rhombohedral Ti2GaN [R-3m] by r²SCAN (remark: without LO-TO splitting) -> ω_max(Γ) 597 cm-1
rhombohedral Sr2AsI [R-3m], +1.5% uniaxial strain along [1-100] by GGA-PBEsol -> theoretical E_g^dir 1.442 eV
HfRuRhIn [F-43m] by SevenNet-0 (machine-learned potential) -> volume 16.9 A^3/atom
cubic MgTiAuCu [F-43m] by GGA-PBEsol -> bulk modulus 123 GPa
rhombohedral In6GaSb2As5 [R3m] by GGA-PBEsol -> formation enthalpy -0.16 eV per atom
W3Rh2Pt [P4/mmm] by DFT-LDA (remark: doubtful: it includes the strain energy of another functional's geometry) -> formation enthalpy -0.20 eV per atom
rhombohedral Ga2TeSe [R3m] by HSE03 -> theoretical electronic band gap 1.19 eV; vs measured: GaTe0.5Se0.5 (alloy, monoclinic, C2/m): band gap = 1.8 eV (nanostructure, photoluminescence)
Hf6Ag5Au [Cmm2] by PET-OMat-S (machine-learned potential) -> Hill shear modulus 54.90 GPa, modulus of elasticity (Hill average) 142.2 GPa, Poisson's ratio from the Hill-averaged bulk and shear moduli 0.295, longitudinal acoustic velocity (polycrystalline average) 3.850 km s⁻¹, polycrystalline shear wave velocity 2.075 km s⁻¹, Debye temperature Θ_D from the average sound velocity 255.7 K
triclinic Pt2Te2Cl3F [P1] by rVV10 -> theoretical density 6.800 g cm⁻³, average nearest-neighbor distance 2.441 angstrom, a 3.979 angstrom, b-axis length 6.675 angstrom, c-axis length 7.521 angstrom, average distance between each Cl atom and its closest neighbour 2.561 angstrom
orthorhombic TaRhPdAg [Pmmm] by GGA-PBEsol -> formation enthalpy -0.14 eV per atom
vacancy-ordered double perovskite Rb2SnCl6 [Fm-3m], -1% uniaxial strain along [001] by G0W0+BSE -> ground-state direct-exciton binding energy 1.345 eV, refractive index n at 589 nm with electron-hole interaction 1.700; vs measured: unstrained Rb2SnCl6 (Fm-3m): refractive index = 1.658 (at 589 nm)
tetragonal LaAu4ZnIn [I-4m2], on the lattice of SrAu4ZnIn by DFT-LDA -> average DOS within approximately ±0.2 eV of the Fermi level 0.361 states/eV per atom
orthorhombic Mg3HfZr2Ni6 [Immm] by r²SCAN -> theoretical density 7.324 g cm⁻³, average nearest-neighbor distance 2.670 angstrom, a 4.383 angstrom, b-axis length 6.183 angstrom, c-axis length 13.15 angstrom, mean bond length at the Zr site for 8-fold coordination 2.690 angstrom
tetragonal Ta2RuNi [P4/mmm] by PET-OMat-S (machine-learned potential) -> frequency of the lowest Γ-point optical mode (negative values denote imaginary frequencies) 86.23 cm-1
rhombohedral ScInN2 [R-3m] by GGA-PBEsol -> a 3.235 angstrom, c-axis length 31.40 angstrom, theoretical density 6.575 g cm⁻³, average nearest-neighbor distance 2.266 angstrom, d_min(Sc–first shell) 2.233 angstrom, longest Sc bond length in the first coordination shell 2.265 angstrom
Rb2CdSnBr6 [R3] by r²SCAN (remark: without LO-TO splitting) -> ω_max(Γ) 164 cm-1
orthorhombic AuPd [Pmma], on the lattice of AuAg by GGA-PBEsol -> e-ph coupling constant 0.197, 300 K electron mean free path 18.91 nm
Cu2ScAlS3Se [P1] by PET-MAD-S 1.6 (machine-learned potential) -> volume 20.3 A^3/atom
trigonal KNaZn2P2 [P-3m1] by PBE0-1/3 -> theoretical electronic band gap 3.05 eV
rhombohedral RbLi2As [R-3m] by WC (remark: without LO-TO splitting) -> ω_max(Γ) 442 cm-1
ZrTi2SnS8 [P2/m], +1.5% biaxial strain in the (001) plane by r²SCAN+D3(BJ) -> a 6.238 angstrom, b-axis length 3.599 angstrom, c-axis length 11.53 angstrom, theoretical density 3.607 g cm⁻³, average nearest-neighbor distance 2.502 angstrom, d_min(Zr–first shell) 2.545 angstrom
orthorhombic MoPAs [Cmc21] by MACE-MPA-0 (machine-learned potential) -> bulk modulus 152 GPa
Ir4Fe [R-3m] by PBEsol+SOC -> total magnetic moment per atom 0.51 Bohr magnetons per atom
monoclinic InAl6Sb3As4 [C2/m] by r²SCAN -> volume 21.1 A^3/atom
hexagonal AgCu2Sn2 [P-6m2] by MS2 (remark: doubtful: it includes the strain energy of another functional's geometry) -> formation enthalpy 0.19 eV per atom
tetragonal Na2AgAsS4 [I-4] by r²SCAN+D3(BJ) -> volume 22.5 A^3/atom
Cd5S3Te2 [R3m] by r²SCAN (remark: doubtful: the gap is so narrow that the bands may be inverted) -> direction-averaged hole mass m_h (harmonic mean) 0.239 m0
monoclinic Al3InS6 [Cm], +3% biaxial strain in the (001) plane by SCAN+rVV10 -> volume 26.1 A^3/atom
rhombohedral Ga2Se2Te [R-3m], -0.5% biaxial strain in the (0001) plane by r²SCAN+rVV10 -> a 3.757 angstrom, c-axis length 28.79 angstrom, theoretical density 6.016 g cm⁻³, average nearest-neighbor distance 2.583 angstrom, d_min(Te–first shell) 2.960 angstrom, longest Te bond length in the first coordination shell 2.960 angstrom
CdSnP2 [I-42d], on the lattice of ZnSnP2 by HSE -> theoretical electronic band gap 1.86 eV; vs measured: unstrained CdSnP2 (chalcopyrite, I-42d): band gap = 1.17 eV (298 K, direct)
rhombohedral Mg2Pb3S3Se2 [R-3m] by PET-MAD-S 1.6 (machine-learned potential) -> Hill shear modulus 30.31 GPa, modulus of elasticity (Hill average) 77.53 GPa, C11 89.98 GPa, C12 37.93 GPa, C13 42.71 GPa, C33 101.3 GPa
Ni5Al [Cmmm] by r²SCAN (remark: without LO-TO splitting) -> ω_max(Γ) 343 cm-1